Computed values

ordered Mg0.5Hg0.5Br2 (space group No. 115) (on the lattice of MgHgCl4) was studied in GW (G0W0@LDA), where its theoretical band gap equals 3.11 eV. Within GW (G0W0@PBE), titanium dioxide (space group No. 137) is found to have a theoretical band gap of 3.84 eV. As measured, TiO2 (phase not stated) has a band gap of 3.03 eV (0 K, direct). WC-type niobium nitride (+2.25% shear strain between [0001] and [1-100]) was studied in PBEsol, where its theoretical band gap equals 0.00 eV. In experiments on unstrained NbN (Fm-3m), the band gap is 0 eV (a metal, no gap). Within PBEsol, Co3GaSnS2 (space group R-3m) is found to have a theoretical band gap of 0.00 eV.